DFT results

MACE-MPA-0 (machine-learned potential) run on CsCl-type OsSi, sheared by +4.5% between the [110] and [001] axes (remark: without LO-TO splitting) finished: highest zone-center phonon = 253 cm-1
PBE+D3(BJ) run on CdZnNCl (space group P3m1) (remark: without LO-TO splitting) finished: highest zone-center phonon = 595 cm-1
r2SCAN+rVV10 run on Sr₂Bi₂Te₅ (space group P3̄m1, trigonal) (remark: without LO-TO splitting) finished: highest zone-center phonon = 139 cm-1
MACE-MPA-0 (machine-learned potential) run on spinel Mg₂SiO₄, sheared by +5.4% between the [001] and [110] axes (remark: without LO-TO splitting) finished: highest zone-center phonon = 783 cm-1 [experiment: unstrained Mg2SiO4 (spinel, Fd-3m): highest zone-centre phonon = 837 cm⁻¹ (powder, micro-Raman)]